compound & space group & case & functional & remark & result & experiment \\
\hline
TiTaNbCo9 & P4mm, tetragonal & - & DFT-PBEsol & - & density of states within about 0.4 eV of the Fermi level 1.168 states/eV per atom & - \\
ZrHf3Si4 & Pm & -2.4% biaxial strain in the (001) plane & PET-OMat-S (machine-learned potential) & - & volume 16.8 Å³ per atom & - \\
Co3Cu4Al5 & Cmm2, orthorhombic & - & PET-OMat-S (machine-learned potential) & - & lowest optical phonon at the zone centre (negative if imaginary) -43.51 cm⁻¹ & - \\
MgCuClBr3 & - & sheet & WC & doubtful & work function 6.47 eV & - \\
clinopyroxene MgGeO3 & C2/c & on the lattice of MgSiO3 & DFT-PBE & - & hole mass (harmonic mean over directions) 3.528 m_e & - \\
GeSn5N8 & Pm, monoclinic & +3% shear strain between [001] and [010] & HSE06@PBE & - & calculated smallest direct gap 1.169 eV & - \\
CaCdF4 & P4/mmm & +1.6% biaxial strain in the (100) plane, other dimensions held & DFT-HSE06 & - & calculated smallest direct gap 6.229 eV & - \\
wurtzite GaBi & - & - & DFT-PBEsol & - & volume 31.6 Å³ per atom & - \\
TaRuSi & Ima2, orthorhombic & +1% biaxial strain in the (001) plane & DFT-PBEsol & - & calculated band gap 0.00 eV & unstrained TaRuSi (oI36, Ima2): band gap 0 eV (a metal, no gap) \\
WTiO4 & Cmmm, orthorhombic & - & PET-OMAD-S (machine-learned potential) & without LO-TO splitting & highest zone-center phonon frequency 697 cm⁻¹ & - \\
Ca2ZrVS6 & P-3m1, trigonal & - & DFT-PBE & - & formation energy -1.35 eV per atom & - \\
Cd7S4Se3 & R3m, rhombohedral & - & DFT-r2SCAN & - & volume 26.9 Å³ per atom & - \\
Au2PdIn & Pmmm & - & PET-OMat-S (machine-learned potential) & - & shear modulus (Hill average) 25.72 GPa; Young's modulus (Hill average) 72.14 GPa; Poisson's ratio (Hill average) 0.402; longitudinal speed of sound in a polycrystal 3.329 km/s; transverse speed of sound in a polycrystal 1.346 km/s; elastic Debye temperature 173.2 K & - \\
BN & F-43m, cubic & - & PBE0@PBE & - & calculated smallest direct gap 11.34 eV & BN (hexagonal layered, P63/mmc): smallest direct gap 6.36 eV (film, 300 K, photocurrent excitation spectroscopy) \\
Cu2InAlO4 & P-3m1, trigonal & - & DFT-r2SCAN & - & calculated band gap 1.04 eV & - \\
MgCu3O4 & P3m1, trigonal & - & DFT-PBEsol & - & density of states within about 0.2 eV of the Fermi level 0.939 states/eV per atom & - \\